With GGA-PBEsol, we obtain for HfTa3 (Cmmm) a volume per atom of 18.5 Å³ per atom.
With GGA-PBE, we obtain for a nanosheet of ReSSe (in the WSSe lattice) an average nearest-neighbour interatomic distance of 2.443 Å, a thickness between the outermost atoms of 3.396 Å and a mean distance between the rhenium site and the 6 closest atoms of 2.489 Å.
With MACE-MPA-0+D3(BJ) (machine-learned potential), we obtain for orthorhombic SiCO4 (Cmmm) (at a pressure of 8 GPa) a volume per atom of 7.6 Å³ per atom.
With GGA-PBE, we obtain for YSc2N3 (Immm) a volume per atom of 12.7 Å³ per atom.
With GGA-PBE, we obtain for monoclinic Sc3AlN4 (C2/m) a calculated VBM–CBM gap of 0.32 eV.
Calculations on orthorhombic GaAl2N3 (Immm) ((001) biaxial strain, ε = -1%) with GGA-PBE yield a static k value of 26.3.
Calculations on cubic SrCd3F8 (Pm-3m) (at a pressure of 4 GPa) with GGA-PBEsol yield a volume per atom of 13.3 Å³ per atom.
With r²SCAN, we obtain for orthorhombic SnGeSi (Pmm2) an a-axis lattice constant of 4.139 Å, a b-axis lattice constant of 4.170 Å, a lattice constant c of 17.76 Å, a density ρ of 4.756 g cm⁻³, an average nearest-neighbour interatomic distance of 2.512 Å and a shortest Si–neighbor distance in the first coordination shell of 2.425 Å.
With r²SCAN, we obtain for moissanite-6H (silicon carbide) (relaxed from P63mc polymorph 2) (remark: doubtful: it includes the strain energy of another functional's geometry) a total energy with respect to the P63mc structure (form 1) of -0.29 meV atom⁻¹.
With r²SCAN, we obtain for tetragonal Ba2ZrTiO6 (P4/mmm) (uniaxially strained by +2% along [001]) a total energy per atom referenced to zero strain of 4.052 meV atom⁻¹ and a σ (uniaxial, tension positive) of 4.897 GPa.
With PET-OMat-S (machine-learned potential), we obtain for monoclinic Pd2CoNiO4 (P2/m) (uniaxially strained by -3% along [001]) a volume per atom of 10.8 Å³ per atom.
Calculations on orthorhombic LiFeNbO4 (Imma) (uniaxially strained by +2.4% along [100]) with GGA-PBE yield a N(E) within ~0.4 eV of EF of 0.346 states/eV per atom, a spin polarization around the Fermi energy of -86.77 % and a largest local spin magnetic moment μ_spin of 3.590 μ_B.
Calculations on trigonal Cd3MnAs2I2 (P3m1) with GGA-PBEsol yield a calculated VBM–CBM gap of 0.00 eV.
With r²SCAN, we obtain for monoclinic Pb2GeSi (C2/m) a density ρ of 6.973 g cm⁻³, an average nearest-neighbour interatomic distance of 2.553 Å, an a-axis lattice constant of 7.894 Å, a b-axis lattice constant of 9.027 Å, a lattice constant c of 6.887 Å and an interaxial angle β in the conventional cell of 90.25 deg.
With GGA-PBE, we obtain for monoclinic FeCoPt2B4 (Pm) ((100) biaxial strain, ε = -0.8%) (remark: doubtful: the average over energy may be far from the value at the Fermi level itself, and can even change the other way) a N(E) within ~0.2 eV of EF of 0.232 states/eV per atom.
With rigid-ion Morse (force field), we obtain for LiNbO3-type ZnGeO3 (R3c) (+2% biaxial strain in the (10-10) plane, other dimensions held) a total energy per atom referenced to zero strain of 12.35 meV atom⁻¹ and a mean in-plane stress (negative in compression) of 9.936 GPa.
Calculations on trigonal CsLi3S2 (P-3m1) (+2% biaxial strain in (0001), no Poisson relaxation) with r²SCAN (remark: doubtful) yield a harmonic mean of the directional hole effective masses of 2.803 m₀.
Calculations on monoclinic MgZnSi2O6 (Cm) (+2% strain along [010], no Poisson relaxation) with optB88-vdW (remark: doubtful) yield a harmonic mean of the directional hole effective masses of 2.422 m₀.
Calculations on tetragonal ZrGeN2 (P4/mmm) with GGA-PBEsol yield a density ρ of 6.743 g cm⁻³, an average nearest-neighbour interatomic distance of 2.265 Å, an a-axis lattice constant of 3.204 Å, a lattice constant c of 4.604 Å and a mean distance between the germanium site and the 6 closest atoms of 2.278 Å.
Calculations on trigonal Mo2IrCo (P3m1) with r²SCAN yield a density ρ of 12.87 g cm⁻³, an average nearest-neighbour interatomic distance of 2.635 Å, an a-axis lattice constant of 2.729 Å, a lattice constant c of 8.862 Å and a mean distance between the iridium site and the 12 closest atoms of 2.698 Å.
Experiment gives MnGeO3 (Pbca) a volume of 12.20 Å³/atom (diffraction). Calculations on ilmenite-type MnGeO3 (R-3) with SevenNet-0 (machine-learned potential) yield a volume per atom of 10.9 Å³ per atom.
With r²SCAN, we obtain for a nanosheet of Sn3SSe5 (remark: doubtful) a VBM depth below vacuum of 6.33 eV.
Calculations on orthorhombic NaLiMg2F6 (Amm2) with MS2 yield a CBM effective mass of 0.57 m₀.
With r²SCAN, we obtain for orthorhombic CuZnPI (Pmm2) (at a pressure of 1 GPa) a calculated VBM–CBM gap of 0.00 eV.